HSE06@PBE gives La3YO6 (P3m1) (-2% uniaxial strain along [1-100]) a calculated band gap of 5.80 eV.
SevenNet-0 (machine-learned potential) gives LiCoSc$_2$ (No. 225) a volume of 16.9 Å³/atom.
DFT-PBEsol predicts that AlInO$_3$ (No. 161) has an energy of formation of -2.36 eV/atom.
DFT-PBE predicts that Ba$_2$TiMnO$_6$ (No. 123) (remark: not the ground state) has a largest spin moment on one atom of 2.707 μB.
DFT-PBEsol predicts that wurtzite SiGe (-2.25% uniaxial strain along [1-100]) has an energy relative to the unstrained cell of 5.340 meV/atom and a uniaxial stress, positive in tension of -3.490 GPa.
DFT-PBEsol gives In2ScAlO6 (P4/mmm) a volume of 11.4 Å³/atom.
PET-OMat-S (machine-learned potential) predicts that Hf$_2$NbMoC$_4$ (No. 160) (remark: without LO-TO splitting) has a top optical phonon of 681 cm-1.
DFT-PBEsol predicts that BaSrRuPbO$_6$ (No. 82) has a density of states within about 0.2 eV of the Fermi level of 0.236 states/eV per atom, a spin polarisation near the Fermi level of 24.53 % and a largest spin moment on one atom of 1.629 μB.
DFT-PBEsol gives CaZrNi$_{10}$ (No. 191) a net moment of 0.25 μB/atom.
PBEsol+D3(BJ) predicts that MgZnSe2 (P3m1) (+0.8% biaxial strain in the (0001) plane) (remark: without LO-TO splitting) has a top optical phonon of 310 cm-1.
DFT-PBE gives Cr$_3$Hf$_2$ZrN$_6$ (No. 38) (at 12 GPa) a density of states within about 0.4 eV of the Fermi level of 0.313 states/eV per atom, a spin polarisation near the Fermi level of -1.88 % and a largest spin moment on one atom of 2.089 μB.
r2SCAN+rVV10 predicts that Co$_{10}$Pd$_5$Ni (No. 6) has a net moment of 1.36 μB/atom.
MACE-MPA-0 (machine-learned potential) gives bcc iron (No. 229) a longitudinal speed of sound in a polycrystal of 6.570 km/s, a transverse speed of sound in a polycrystal of 3.563 km/s and an elastic Debye temperature of 518.4 K. When it is measured, the longitudinal speed of sound is 5.85 km/s (293 K, isotropic solid), the transverse speed of sound is 3.22 km/s (soft iron) and the Debye temperature is 470 K (α (bcc), ferromagnetic).
DFT-PBE gives Sn4S2SeTe (C2/m) (+1% biaxial strain in the (100) plane) an energy relative to the unstrained cell of 1.218 meV/atom and a mean in-plane stress, positive in tension of 0.697 GPa.
DFT-r2SCAN predicts that BeZnSTe (No. 8) (remark: doubtful) has a hole mass (harmonic mean over directions) of 0.342 m_e.
DFT-r2SCAN predicts that dicesium trisulfide (No. 36) has a lattice constant a of 7.726 Å, a lattice constant b of 11.14 Å, a lattice constant c of 8.175 Å, a density of 3.417 g/cm³ and a mean distance to the nearest neighbour of 2.631 Å. When Cs2S3 (Cmc21) is measured, a = 7.712, b = 10.939, c = 8.111 Å (diffraction, on the paper's own axes) and the density is 3.47 g/cm³.
DFT-r2SCAN gives Pb$_2$ZrHfO$_6$ (No. 25) a calculated smallest direct gap of 2.857 eV.
WC predicts that LiPd (No. 187) has a density of states within about 0.2 eV of the Fermi level of 0.312 states/eV per atom, a mean Fermi velocity of 7.607 10⁵ m/s, a shear modulus (Hill average) of 37.06 GPa, a Young's modulus (Hill average) of 97.99 GPa, an elastic constant C11 of 186.7 GPa and an elastic constant C12 of 96.10 GPa.
DFT-PBE predicts that SbNi$_2$AlO$_6$ (No. 146) (+1% biaxial strain in the (0001) plane) (remark: doubtful) has a hole mass (harmonic mean over directions) of 5.974 m_e.
DFT (LDA) predicts that cadmium sulphide (No. 156) has a hole mass (harmonic mean over directions) of 0.231 m_e. In experiments on CdS (P63mc), the hole mass is 0.8 m_e (300 K).
PET-OMAD-S (machine-learned potential) predicts that tricopper arsenide (No. 194) has an energy of formation of 0.12 eV/atom. As measured, Cu3As (phase not stated) has a formation enthalpy of -2.8 kcal/mol, or -0.0304 eV/atom (298 K).
r2SCAN+D3(BJ)-ATM gives STO (No. 99) a mean electronic relative permittivity of 5.553, a long-wavelength refractive index (mean over directions) of 2.357 and a birefringence (extraordinary less ordinary index) of -0.027. Measurements on SrTiO3 (Pm-3m) find an electronic permittivity of 6.1 (refractive index squared). Measurements on SrTiO3 (cubic, Pm-3m) find a refractive index of 2.41 (298 K). Measurements on SrTiO3 (phase not stated) find a size of the birefringence of 0.001 (single crystal, 99% 18O-substituted, ferroelectric, approximate low-temperature maximum, zero field, rotating analyzer).
DFT-PBE predicts that a two-dimensional structure of CoMoS$_2$Se$_2$ (+3% uniaxial strain in its plane, at right angles to a shortest lattice vector, other dimensions held) has a work function of 4.92 eV.
DFT-r2SCAN gives MnHg4O5 (P3m1) a calculated gap between filled and empty bands at the mesh's k-points, which can be wider than the band gap (0 if under 0.1 eV) of 0.00 eV.
DFT-PBE predicts that GeSnO$_4$ (No. 14) has an energy of formation of -1.60 eV/atom.
PET-OMat-S (machine-learned potential) gives TaCrP$_8$ (No. 5) (-1% biaxial strain in the (001) plane) an energy relative to the unstrained cell of 3.467 meV/atom and a mean in-plane stress, positive in tension of -3.448 GPa.
DFT-r2SCAN predicts that HfWN (P31m) (+2.4% biaxial strain in the (11-20) plane, other dimensions held) has a density of states within about 0.2 eV of the Fermi level of 0.285 states/eV per atom and a mean in-plane stress, positive in tension of 14.11 GPa.
MACE-MPA-0 (machine-learned potential) predicts that RuIr$_3$O$_8$ (No. 148) has a lowest optical phonon at the zone centre (negative if imaginary) of 152.0 cm⁻¹.
DFT-PBE predicts that Mg$_2$LaNi$_9$ (No. 166) (remark: doubtful) has a largest spin moment on one atom of 0.006 μB and a spin polarisation near the Fermi level of -18.90 %.
PET-OMat-S (machine-learned potential) predicts that Nb$_2$ZrTi$_2$N$_5$ (No. 8) (remark: without LO-TO splitting) has a top optical phonon of 608 cm-1.
DFT-PBE gives a two-dimensional structure of Mo$_3$S$_4$Se$_2$ a hole mass (harmonic mean over directions) of 0.628 m_e.
HSE06@PBE gives HfSn$_2$S$_6$ (No. 12) (at 3 GPa) a calculated smallest direct gap of 1.540 eV.